compound & space group & system & theory & remark & result & measured \\
\hline
hexagonal WMoSe$_{2}$Te$_{2}$ & P$\bar{6}$m2, No. 187 & neutral molybdenum antisite on the tungsten site, -0.75% biaxial strain in the (0001) plane of the ordered structure, 24-atom supercell, referenced to the pure elements & DFT-LDA & doubtful: it includes the strain energy of another functional's geometry & formation enthalpy -0.61 eV & - \\
Ga2SeS & P-3m1 & - & PBE+D3(BJ) & - & a 3.680 Å; c 15.66 Å; theoretical density 4.529 g cm⁻³; average nearest-neighbor distance 2.408 Å; average interlayer distance d 7.829 Å & - \\
1T-tin diselenide & - & - & PBE+D3 & - & calculated minimum direct band gap 0.969 eV & smallest direct gap = 1.62 eV (optical measurement) \\
trigonal MgZn$_{5}$O$_{6}$ & P3m1, No. 156 & neutral vacancy on the oxygen sublattice (site 2 of 6), supercell size: 36 atoms, reference: pure elements & MACE-MPA-0+D3(BJ) (machine-learned potential) & - & formation enthalpy 4.32 eV & - \\
rhombohedral ordered AlP$_{0.75}$As$_{0.25}$(11$\bar{2}$0) surface & R3m, No. 160 & 5.9 Å thin film & DFT (PBE) & - & EA 5.11 eV & - \\
ScSbTe3 & - & sheet & DFT (PBE) & - & EA 4.85 eV & - \\
Cd2AsI & R3m & (11-20) surface, 9.0 Å film & DFT (PBEsol) & - & calculated band gap 1.19 eV & - \\
delta-TiH2 & Fm-3m & (110) surface, 13.9 Å film & DFT-LDA & - & WF 3.57 eV & - \\
tetragonal CuSnO$_{2}$(100) surface & P4/nmm, No. 129 & 3.8 Å thin film & DFT (PBE) & doubtful: it includes the strain energy of another functional's geometry & surface energy 0.35 J/m² & - \\
Sn$_{3}$GeTe$_{4}$Se$_{4}$ & - & sheet & PW91 & - & mean density of states in a window of roughly ±0.4 eV centred on E$_{F}$ 0.445 states/eV per atom & - \\
nickel germanide & - & (100) film, approximately 8 Å thick, with Al on the outermost Ge sites & DFT-LDA & - & mean density of states in a window of roughly ±0.2 eV centred on E$_{F}$ 0.546 states/eV per atom & - \\
Ti$_{3}$In & - & (0001) film, approximately 7 Å thick, with Sn on the outermost In sites & DFT (PBE) & - & mean density of states in a window of roughly ±0.2 eV centred on E$_{F}$ 1.268 states/eV per atom; spin polarisation near the Fermi level -4.89 %; highest spin magnetic moment among all atomic sites 0.785 μ_B & - \\